First-principles data

We ran LDA on monoclinic ordered SiS0.5Se1.5 (C2) and found that its volume is 23.5 Å³/atom.
When La4Mg3Ga (R-3m) (+1.5% uniaxial strain along [1-100]) is calculated with r²SCAN, the volume is 30.3 Å³/atom.
We ran HSE06 on cubic MnNiTaTi (F-43m) (remark: doubtful: a missing or small moment may come from starting with too little spin, or none) and found that its volume is 13.6 Å³/atom.
When tetragonal CaSbSc (I4/mmm) is calculated with LDA, the volume is 25.5 Å³/atom.
When tetragonal CdPb3Te4 (P4/mmm) is calculated with r²SCAN, the volume is 33.3 Å³/atom.
We ran LDA on SiGe3O8 (P-4) and found that its volume is 14.3 Å³/atom.
We ran GGA-PBEsol on Na6Ga2As3P (Cm) and found that its volume is 23.8 Å³/atom.
We ran r2SCANh+SOC on monoclinic AlGaSe3 (Cc) and found that its volume is 25.3 Å³/atom.
When monoclinic MoTa5 (P2/m) is calculated with HSEsol+SOC, the volume is 17.2 Å³/atom.
When orthorhombic lanthanum tungsten nitride (LaWN3) (Pmc2_1) is calculated with WC, the volume is 12.9 Å³/atom.
Experiment gives SrO2 (I4/mmm) a volume of 13.76 Å³/atom (diffraction). When orthorhombic strontium dioxide (SrO2) (Cmcm) is calculated with r2SCAN+D4, the volume is 17.2 Å³/atom.
We ran GGA-PBEsol on trigonal BaCoO6Si (P312) (remark: not the ground state) and found that its volume is 12.7 Å³/atom.
We ran SevenNet-0+D3(BJ) (machine-learned potential) on rhombohedral BaMgO8S2 (R-3) (biaxial ε∥ = -1.2%, (10-10) plane) and found that its volume is 12.6 Å³/atom.
We ran MACE-MPA-0 (machine-learned potential) on CsRbO2 (Imm2) and found that its volume is 25.9 Å³/atom.
We ran LDA on rhombohedral strontium fluorotitanate (SrTiF6) (R-3m) and found that its volume is 12.1 Å³/atom.
We ran GGA-PBEsol on monoclinic MoN3Ti2Zr6 (C2/m) ([010] axis strained uniaxially by -3%) and found that its volume is 16.2 Å³/atom.
We ran HSE06 on rhombohedral Ag3KNa2PSb (R3m) and found that its volume is 25.8 Å³/atom.
We ran GGA-PBEsol on IrPTe (Pmn21) and found that its volume is 19.0 Å³/atom.
We ran SevenNet-l3i5 (machine-learned potential) on rhombohedral AuBi2Ga (R3m) and found that its volume is 32.8 Å³/atom.
When Ca2PtGaO6 (R-3) (at 4 GPa) is calculated with r²SCAN, the volume is 11.0 Å³/atom.
We ran HSE06 on monoclinic ordered La2Sc2Se0.5S0.5 (C2/m) and found that its volume is 28.3 Å³/atom.
We ran PET-OMAD-S+D3(BJ) (machine-learned potential) on Rh4As4SeS3 (R3) and found that its volume is 15.8 Å³/atom.
We ran HSE06 on orthorhombic Ir2RuW (Amm2) and found that its volume is 14.1 Å³/atom.
We ran r²SCAN on tetragonal CdZr (P4/nmm) and found that its volume is 21.8 Å³/atom.
We ran r²SCAN on Sc2InAlN4 (C2/m) and found that its volume is 11.0 Å³/atom.
When monoclinic ordered BeZn1.5Cd0.5SeTe2 (C2) ([100] axis strained uniaxially by -1%) is calculated with PET-OMat-S (machine-learned potential), the volume is 26.1 Å³/atom.
We ran GGA-PBEsol on orthorhombic BeS3Zn2 (Imm2) and found that its volume is 17.4 Å³/atom.
We ran GGA-PBEsol on Hf2Mo (Cmcm) (+2% uniaxial strain along [010]) and found that its volume is 19.2 Å³/atom.
We ran rigid-ion Morse (force field) on monoclinic ordered Mg0.75Zn0.25O (C2/m) (biaxial ε∥ = -0.8%, (010) plane) and found that its volume is 9.3 Å³/atom.
Experimentally, Ga2Se3 (Cc) has a volume of 24.56 Å³/atom (diffraction). When monoclinic digallium triselenide is calculated with HSE06, the volume is 25.4 Å³/atom.
Experiment gives unstrained Pt3Sn (Pm-3m) a volume of 16.00 Å³/atom (diffraction). We ran SCAN on L12 Pt3Sn (Pm-3m) (-0.5% biaxial strain in the (111) plane) and found that its volume is 15.7 Å³/atom.
When triclinic Cs2O5S2 (P1) is calculated with SevenNet-l3i5 (machine-learned potential), the volume is 25.1 Å³/atom.